Simulation summary

formula	space group	case	theory	remark	result	measured
Pd-Ni-In compound Pd3Ni3In14	R3m	substitutional Pt impurity at the Ni site (Pt_Ni), 1 in every 6 substituted	r2SCAN	-	substitution energy E_sub -1.19 eV	-
Ca2Pt3PdSi4 (calcium platinum palladium silicide)	C222	-	r2SCAN	-	average DOS within approximately ±0.4 eV of the Fermi level 0.421 states/eV per atom	-
A15 Ti3Pt	-	substitutional Co impurity at the Pt site (Co_Pt), 1 in every 8 substituted	PBEsol	-	substitution energy E_sub 2.13 eV	-
La-Zr-Pd compound LaZrPd2	-	film with its surfaces parallel to the (110) planes, film thickness ~7 Å, plane indexed on the ordered lattice, Sc replacing the outermost La atoms	BLYP	-	work function φ 2.81 eV	-
Ba-Pt-Sn compound Ba3Pt7Sn2	C2/m	neutral missing Pt atom (V_Pt) (6-fold site), calculated in a cell of 36 atoms	HISS	-	average DOS within approximately ±0.4 eV of the Fermi level 0.323 states/eV per atom	-
Tl4SiS4	Cc	-	HSE06	-	cell parameter a 12.89 Å; b lattice parameter 11.70 Å; cell parameter along the c axis 7.835 Å	a = 12.518, b = 11.241, c = 7.567 Å (crystal structure determination by diffraction, on the paper's own axes)
delafossite PdCoO2	R-3m	substitutional W impurity at the Co site (W_Co), 25% W-doped	r2SCAN	-	cell parameter a 2.882 Å; cell parameter along the c axis 18.28 Å; average distance from the impurity site to the 6 nearest atoms 1.979 Å; volume change per atom 7.105 %	-
Zn25Fe2Se27 (zinc iron selenide)	Imm2	close dopant pair	r2SCAN	doubtful: the cells may differ in a second way, such as a distortion that only some of them made, so their differences needn't come from the stated change	defect pairing energy (negative when pairing is favourable) -0.334 eV	-
Fe-Co compound Fe2Co	P-3m1	-	PBEsol	-	total magnetic moment per atom 2.27 Bohr magnetons per atom	-
LaIrRhSb2	P4/nmm	(100) surface, 9.1 Å film	PBEsol	-	work function φ 4.12 eV	-
V-W-Cr compound V3W3Cr2	Immm	(010)-oriented surface, film 6.4 angstroms in thickness	r2SCAN	-	average DOS within approximately ±0.2 eV of the Fermi level 1.083 states/eV per atom	-
Sc4BBi2	I4/mmm	Sn substituting for Bi, 1 in 10	PBEsol	-	average DOS within approximately ±0.4 eV of the Fermi level 0.583 states/eV per atom	-
Al4PAs2Sb	I-42m	(100) surface, 8.6 Å film	PBEsol+D3(BJ)	-	valence band maximum below the vacuum level 4.94 eV	-
Sc-Ru-Zn-Ga compound Sc4RuZnGa2	R-3m	substitutional Au impurity at the Ru site (Au_Ru), 1 in every 4 substituted	r2SCAN	-	average DOS within approximately ±0.4 eV of the Fermi level 0.453 states/eV per atom	-
SrCu2O3 (strontium copper oxide)	Cmmm	substitutional Ca impurity at the Cu site (Ca_Cu), 1 in every 12 substituted	LDA	-	average DOS within approximately ±0.4 eV of the Fermi level 0.312 states/eV per atom	-
Ti-In compound Ti3In	Fm-3m	(110)-oriented surface, film 6.9 angstroms in thickness	r2SCAN	-	average DOS within approximately ±0.2 eV of the Fermi level 0.825 states/eV per atom; spin polarization P close to the Fermi level 0.42 %	-
Ti2PtGe2 (titanium platinum germanide)	P4/mbm	-	PBEsol	-	average DOS within approximately ±0.4 eV of the Fermi level 0.692 states/eV per atom; VRH shear modulus G 81.49 GPa; VRH Young's modulus 209.8 GPa; second-order elastic constant C11 281.9 GPa; second-order elastic constant C12 137.6 GPa; second-order elastic constant C13 116.4 GPa	-
La-Pt-Cu-In compound La3Pt2CuIn3	P-62m	(10-10)-oriented surface, film 13.3 angstroms in thickness	r2SCAN	-	calculated band gap E_g 0.00 eV	-
La-Ru-Cu compound La3Ru2Cu4	C2/m	(110)-oriented surface, film 7.8 angstroms in thickness	optB86b-vdW	-	work function φ 3.31 eV	-
Sc-Zn-Al compound Sc2ZnAl3	R-3m	substitutional Hf impurity at the Sc site (Hf_Sc), 1 in every 8 substituted	BEEF-vdW	-	average DOS within approximately ±0.4 eV of the Fermi level 0.675 states/eV per atom	-
RbCl3 (rubidium chloride)	P-1	(100)-oriented surface, film 11.0 angstroms in thickness	LDA	-	electron affinity 4.81 eV	-
ordered HgSe0.5Te0.5(100) surface	P-4m2	film 11.2 angstroms in thickness	PBEsol	-	surface formation energy 0.19 J m⁻²	-
ordered CdS0.5Se0.5(110) surface	I-42d	film 8.4 angstroms in thickness	PET-OMAD-S+D3(BJ) (machine-learned potential)	-	surface formation energy 0.60 J m⁻²	-
Ba2Ga3Si	Fmmm	neutral Ga-on-Si antisite, 24-atom cell, from the pure elements	r2SCAN	-	E_form 0.08 eV	-